Simulation summary

Au-Pd compound Au3Pd (I4/mmm), lattice parameters set to Au3Cu values
functional: DFT-HSE06
calculated E_gap: 0.0 eV

Mo3S4Se2 (Cm)
functional: M05-2X
calculated E_gap: 3.6 eV

scandium gallium aluminum nitride (Sc3GaAl2N6) (Cm), under uniaxial strain of +0.8% in the [001] direction
functional: DFT-HSE06
calculated E_gap: 3.5 eV

C4H6N4O3Se2 (P-1), -2.4% (100) biaxial strain
functional: HISS
calculated E_gap: 4.7 eV

OsTlBr6 (R-3m), on the lattice of OsTlCl6
functional: DFT (LDA)
calculated E_gap: 0.0 eV

CaSnO3 (R-3), -4.5% biaxial strain in the (0001) plane, other dimensions held
functional: DFT-HSE06
calculated E_gap: 5.6 eV
experiment: unstrained CaSnO3 (R-3): band gap = 4.4 eV (powder, optical absorption)

lithium magnesium nickel hydride (Li2MgNi3H9) (P-3m1), +3% (0001) biaxial strain
functional: DFT-r2SCAN
calculated E_gap: 0.0 eV

ScNi2Zn (P4/mmm), on the lattice of TiNi2Zn
functional: r²SCAN+rVV10
calculated E_gap: 0.0 eV

GaAlBP3 (Cm), lattice parameters set to GaAlBAs3 values
functional: evGW@r²SCAN
calculated E_gap: 2.0 eV

lanthanum iron oxide (LaFeO3) (Imma)
functional: HISS
remark: doubtful
calculated E_gap: 2.8 eV

scandium iron aluminum germanide (Sc2FeAl4Ge2) (I4/mmm)
functional: vdW-DF2
calculated E_gap: 0.0 eV

V-Zr-Co compound V2ZrCo3 (P4/mmm)
functional: vdW-DF-cx
calculated E_gap: 0.0 eV

Ge3Si2C (Cm), at 12 GPa
functional: GFN1-xTB (tight binding)
calculated E_gap: 0.0 eV

C6H10N2O4 (Ibam), at 8 GPa
functional: HSE06+D3
calculated E_gap: 2.2 eV

ZrFe2Sn (Fm-3m), on the lattice of ZrRu2Sn
functional: MS-B86bl
calculated E_gap: 0.0 eV

C10H8Br2Cl2As2Pt (P-1)
functional: HSE06+D3(BJ)
calculated E_gap: 2.1 eV

rubidium chromium sulfide (RbCr5S8) (C2/m), +1.5% (001) biaxial strain
functional: GW (G0W0@r²SCAN)
calculated E_gap: 1.8 eV

InGa6N4Sb3 (Cm)
functional: vdW-DF-C09
calculated E_gap: 0.0 eV

HfTiGe2O8 (C2/m)
functional: DFT-HSE06
calculated E_gap: 3.1 eV

Ta-Cr-Ir compound TaCrIr6 (P4/mmm)
functional: LDA+SOC
calculated E_gap: 0.0 eV

Ti-Ni compound TiNi7 (P-6m2)
functional: PBEsol+DMFT
calculated E_gap: 0.0 eV

Sr2CaBN3 (P4/mmm)
functional: DFT-HSE06
calculated E_gap: 1.7 eV

cadmium mercury zinc telluride (Cd4HgZnTe6) (P3m1), under uniaxial strain of +1% in the [0001] direction
functional: DFT-HSE06
calculated E_gap: 1.0 eV

thallium nickel aluminum fluoride (TlNiAlF6) (P312), +2.4% (0001) biaxial strain
functional: RS-DDH
remark: doubtful: the k-points may have missed a band edge, or a crossing of bands
calculated E_gap: 8.1 eV